NbWCr2N2 (P4mm) by DFT-LDA (remark: doubtful: the average over energy may be far from the value at the Fermi level itself, and can even change the other way) => DOS within ~0.2 eV of E_F 0.408 states/eV per atom
ZrGe2SiO8 (C2/m, no. 12) by vdW-DF2 => calculated band-gap energy 2.1 eV
scandium nitride (P6_3/mmc, no. 194) by SCAN => mean atomic volume 13 Å3/atom; vs measured: ScN (Fm-3m): volume = 11.39 Å³/atom (diffraction)
silicon carbide (P3m1, no. 156) by DFT-LDA => mean atomic volume 10 Å3/atom; vs measured: SiC (R3m): volume = 10.35 Å³/atom (diffraction)
Ti2CSi (Pmm2, no. 25) by GGA-PBEsol => heat of formation -0.4 eV atom⁻¹
ScInAl2N4 (P2/m, no. 10), under biaxial strain of +2% in the (001) plane by GGA-PBE => longest Al bond length in the first coordination shell 2.158 Å, lattice strain perpendicular to the (001) planes -0.702 %
Mn4GaAlB4 (C2/m, no. 12), under biaxial strain of +1% in the (010) plane by CHGNet 0.3.0 (machine-learned potential) => mean atomic volume 9 Å3/atom
NaBrF2 (R-3m, no. 166), constrained to the NaIF2 lattice by AM05 => calculated minimum direct energy gap 3.118 eV
AuCu3Sn4 (C2, no. 5), under biaxial strain of +0.5% in the (001) plane by r2SCAN meta-GGA => cell parameter a 11.16 Å, b lattice parameter 7.332 Å, c 8.375 Å, crystallographic density D_x 9.035 g cm⁻³, mean nearest-neighbour (NN) spacing 2.611 Å, shortest bond length from Au to its first coordination sphere 2.631 Å
TiTaAl6 (Cmmm, no. 65), under biaxial strain of -3% in the (010) plane by r2SCAN meta-GGA => longest Ti bond length in the first coordination shell 2.846 Å, lattice strain perpendicular to the (010) planes 1.157 %
rocksalt germanium monosulfide (Fm-3m, no. 225), at a pressure of 15 GPa by PET-OMAD-S (machine-learned potential) => mean atomic volume 16 Å3/atom; vs measured: GeS (Pnma) at ambient pressure: volume = 20.48 Å³/atom (diffraction)
SnGeSi2O8 (Pmmm, no. 47), [010] axis strained uniaxially by +0.8% by HSE06@PBE => calculated minimum direct energy gap 4.207 eV
SnSiO4 (Pmma), on the lattice of GeSiO4 by r2SCAN meta-GGA => calculated minimum direct energy gap 4.451 eV
WTiSeTe3 (P3m1), at 3 GPa by rev-vdW-DF2 => cell parameter a 3.525 Å, c 13.02 Å, crystallographic density D_x 8.220 g cm⁻³, mean nearest-neighbour (NN) spacing 2.668 Å, shortest bond length from Te to its first coordination sphere 2.725 Å, longest Te bond length in the first coordination shell 2.767 Å
VFe2Al (Fm-3m, no. 225) by MACE-MPA-0 (machine-learned potential) => G_Hill 129.6 GPa, Young's modulus E in the Hill approximation 325.1 GPa, stiffness matrix element C11 365.0 GPa, stiffness matrix element C12 148.9 GPa, stiffness matrix element C44 146.3 GPa, Poisson's ratio (Voigt–Reuss–Hill average) 0.255
HgSnS2, 2D sheet by PET-MAD-S 1.6 (machine-learned potential) => in-plane ⟨Y_2D⟩ 30.48 N/m
H4MgO2BrCl (Cm, no. 8) by MS2 (remark: doubtful: it includes the strain energy of another functional's geometry) => heat of formation -1.3 eV atom⁻¹
rocksalt calcium sulfide, under biaxial strain of +0.75% in the (001) plane by optB88-vdW => mean atomic volume 23 Å3/atom; vs measured: unstrained CaS (Fm-3m): volume = 23.03 Å³/atom (diffraction)
Ag2PdSn (Pmmn, no. 59) by PET-OMat-S (machine-learned potential) => mean atomic volume 18 Å3/atom
Ba2ZrSnO6 (P4/mmm, no. 123), [001] axis strained uniaxially by +1.5% by DFT-LDA (remark: doubtful) => hole effective mass (harmonic mean over directions) 1.299 m0
β-CuPd by GGA-PBE => mean atomic volume 14 Å3/atom; vs measured: volume = 13.34 Å³/atom (diffraction)
tetragonal zirconium dioxide, under biaxial strain of +2.4% in the (001) plane by HSE06@PBE => calculated minimum direct energy gap 5.680 eV; vs measured: ZrO2 (tetragonal, P42/nmc): smallest direct gap = 5.87 eV (film, nanostructure, 5 nm layers in Al2O3 nanolaminate, Al2O3 absorption subtracted, optical transmission and reflection)
dizirconium silicide (I4/mcm, no. 140) by CHGNet 0.3.0 (machine-learned potential) => mean atomic volume 20 Å3/atom; vs measured: volume = 19.39 Å³/atom (diffraction)
CdZn2O3 (Cm, no. 8), +2% [010] uniaxial strain, lateral dimensions fixed by PW91 => calculated band-gap energy 0.2 eV